[MGGAC] (11-20) TlBaAs surface in #156, 4.6 Å thick layer: calculated bandgap energy = 0.00 eV
[DFT-HSE06] (11-20) GaPdSc surface in #187, 13.1 Å thick layer: calculated bandgap energy = 0.00 eV
[r2SCAN+SOC] (100) IrRuLa4 surface in #65, 18.8 Å thick layer: calculated bandgap energy = 0.00 eV
[DFT-r2SCAN] Li2RbSbBr6 in #148: calculated bandgap energy = 3.26 eV
[HSE06+D3(BJ)] VNb3Te8 in #166 (remark: not the ground state): calculated bandgap energy = 0.00 eV
[PBEsol+DMFT] FeLuNO in #123: calculated bandgap energy = 1.28 eV
[HISS] CoCu2Al4 in Cm, (010) surface, 5.5 Å film: calculated bandgap energy = 0.00 eV
[r2SCAN+SOC] (110) ordered Ta0.25Nb0.75Ru surface in #123, 10.7 Å thick layer: calculated bandgap energy = 0.00 eV
[BEEF-vdW] Pd6Fe2V in #69 (remark: doubtful): calculated bandgap energy = 0.00 eV
[DFT-PBEsol] AgF2 in #60: calculated bandgap energy = 0.00 eV; vs experiment: AgF2 (alpha-AgF2, Pbca): band gap 2.2 eV (ceramic, spectroscopic ellipsometry)
[DFT-r2SCAN] In2AlSb3 in Pmmn, (010) surface, 11.7 Å film: calculated bandgap energy = 0.00 eV
[HISS+SOC] (0001) In6PtSr2 surface in #164, 12.6 Å thick layer: calculated bandgap energy = 0.00 eV